r2SCAN run on O4Sn2Ti (P4_2/mbc, no. 135) finished: electron self-trapping energy = 0.31 eV, self-trapped electron level depth = 0.96 eV
r2SCAN run on CSi (Pmc2_1, no. 26) finished: shear modulus of elasticity = 194 GPa, tensile modulus = 451 GPa; vs expt.: CSi (phase not stated): shear modulus 168 GPa (298 K); CSi (α, P63mc): Young's modulus 440 GPa (particles)
r2SCAN run on CdInO2 (R-3m, no. 166) finished: ΔE_f = -1.22 eV per atom
HSE06 run on tetragonal Bi4O12Ti3 finished: minimum vertical separation between the two lowest conduction bands near the CBM (HSE06, up to 5 eV) = 0.20 eV
r2SCAN run on ordered Ba0.5Sr0.5As (P-62m, no. 189) finished: bulk modulus = 39 GPa
r2SCAN run on IrO4Sr2 (I4_1/acd, no. 142) finished: volumetric mass density = 7.38 g/cm³, decomposition energy ΔE_d (compound minus competing phases) = 7 meV per atom, E_coh per atom = 5.35 eV per atom, DOS at E_F = 0.33 per eV per atom
BEEF-vdW run on Al26Li12Pt9Si (P-3m1, no. 164) finished: magnetic moment per atom = 0.00 Bohr magnetons per atom
HSE06 run on Cs3K(TeO3)2 (P321) finished: calculated smallest valence-to-conduction band separation at the same k-point = 4.86 eV
r2SCAN run on AlCoGa2 (Cmmm, no. 65) finished: V/N = 15.5 A^3/atom
r2SCAN run on LuYO2(O2) (Cm) finished: volumetric mass density = 7.26 g/cm³, decomposition energy ΔE_d (compound minus competing phases) = 17 meV per atom, E_coh per atom = 6.51 eV per atom
LDA run on Al2Au2Cu (P-3m1, no. 164) finished: magnetic moment per atom = 0.00 Bohr magnetons per atom
r2SCAN run on MoPt2 (Immm, no. 71) finished: shear modulus of elasticity = 146 GPa, tensile modulus = 377 GPa
r2SCAN+rVV10 run on Bi4CsInZr3 (P6/mmm, no. 191) finished: shear modulus of elasticity = 12 GPa, tensile modulus = 32 GPa
r2SCAN+rVV10 run on KLaTe2 (I4/mcm, no. 140) finished: V/N = 35.7 A^3/atom; vs expt.: KLaTe2 (R-3m): volume 38.36 Å³/atom (diffraction)
r2SCAN+rVV10 run on CaMgTeSe (P21/m), (111) surface finished: surface energy γ = 0.46 J/m2
r2SCAN+rVV10 run on Ca2AgSb (Fm-3m) finished: V/N = 26.1 A^3/atom
r2SCAN run on CsHf8N11 (P-3m1, no. 164) finished: shear modulus of elasticity = 25 GPa, tensile modulus = 66 GPa
r2SCANh run on Ga4La2O9 (Pnma, no. 62) finished: V/N = 12.9 A^3/atom
r2SCAN run on (100)-oriented HfSiZr2 surface (P4_2/n, no. 86) finished: vacuum work function = 3.48 eV
r2SCAN run on ordered Ba0.5Sr4Ca0.5Be2TiN6 (P4/nmm, no. 129) finished: volumetric mass density = 4.22 g/cm³, E_coh per atom = 4.74 eV per atom
r2SCAN run on (102)-oriented Al2As4SnZn surface (I-42m, no. 121) finished: adsorption energy of intact H2 (r²SCAN) = -0.06 eV
G0W0 from r2SCAN, before the exciton run on BrI4Pb2Rb (I4/mcm, no. 140) finished: one-shot GW bandgap before subtracting the exciton binding energy = 3.72 eV
the study of doping limits (r2SCAN, against HSE06's band edges) run on ordered CdSn0.5Ge0.5P2 (I-4, no. 82) finished: n-type pinning energy below the CBM = -0.15 eV, p-type doping limit above the VBM = 0.17 eV
r2SCAN run on AgAu2Ga3O15Sc6 (Cmc2_1, no. 36) finished: ΔE_f = -2.74 eV per atom